Computed values

formula & symmetry & system & method & remark & highest zone-center phonon [cm⁻¹] & experiment \\
\hline
B2CTh & R-3m & - & DFT-PBEsol & without LO-TO splitting & 1347 & - \\
AlCoNbRu & P4mm & uniaxial [001] strain of +2% & DFT-PBEsol & without LO-TO splitting & 363 & - \\
rock-salt tin selenide & - & - & DFT (LDA) & without LO-TO splitting & 45 & - \\
lead zirconate & P4mm & - & DFT-PBEsol & without LO-TO splitting & 554 & - \\
F2I4Na3Sc & I4/mmm & - & PET-MAD-S 1.6 (machine-learned potential) & without LO-TO splitting & 552 & - \\
rock-salt ZrN & Fm-3m & +2.4% biaxial strain in the (001) plane, other dimensions held & DFT-PBEsol & without LO-TO splitting & 493 & - \\
As4Be2SbTa & Pmm2 & - & MACE-MPA-0 (machine-learned potential) & without LO-TO splitting & 468 & - \\
indium monotelluride & P-6m2 & - & DFT (LDA) & without LO-TO splitting & 209 & - \\
MoO6SnSr & P312 & lattice parameters set to CaSnMoO6 values & DFT-PBEsol & without LO-TO splitting & 761 & - \\
ordered InAs0.5Sb0.5 & P3m1 & - & PET-MAD-S 1.6 (machine-learned potential) & without LO-TO splitting & 205 & - \\
BaFeSnTe4 & I-4 & - & PET-OMat-S (machine-learned potential) & without LO-TO splitting & 197 & - \\
strontium digallide & P6/mmm & under uniaxial strain of -4.5% in the [1-100] direction, other dimensions fixed & PET-MAD-S 1.6 (machine-learned potential) & without LO-TO splitting & 260 & - \\
sulvanite copper niobium sulfide & P-43m & under uniaxial strain of +2% in the [001] direction, other dimensions fixed & DFT-PBEsol & without LO-TO splitting & 431 & unstrained Cu3NbS4 (P-43m): highest zone-centre phonon = 440 cm⁻¹ (infrared reflectivity) \\
Ag3Ni3Sn2 & Pmm2 & - & SevenNet-0 (machine-learned potential) & without LO-TO splitting & 215 & - \\
ordered W0.5Mo0.5 & Cmmm & uniaxial [001] strain of +0.8% & EAM (force field) & without LO-TO splitting & 262 & - \\
AlCd2NbS6 & R3 & - & DFT-PBE & without LO-TO splitting & 384 & - \\
AgAu4Sb & P-6m2 & - & PET-OMat-S (machine-learned potential) & without LO-TO splitting & 133 & - \\
cubic Laves phase NaPt2 & - & at 2.5 GPa & DFT-PBE & without LO-TO splitting & 246 & - \\
HfCo & Pm-3m & on the lattice of TiCo & DFT-PBE & without LO-TO splitting & 230 & - \\
cubic barium zirconate & - & - & DFT (LDA) & without LO-TO splitting & 524 & highest zone-centre phonon = 516 cm⁻¹ (cubic perovskite, single crystal, infrared reflectivity with Kramers-Kronig analysis) \\
TiC & P3m1 & - & PET-OMat-S (machine-learned potential) & without LO-TO splitting & 1020 & - \\
Cd3PbSe4 & Amm2 & - & AM05 & without LO-TO splitting & 179 & - \\
CdSnPAs & R3m & - & PBE+D3(BJ) & doubtful: differences from other cells or methods may come from unequal k-meshes, smearings or other settings; without LO-TO splitting & 309 & - \\
HfO5W & Pc & - & PET-MAD-S 1.6 (machine-learned potential) & without LO-TO splitting & 978 & - \\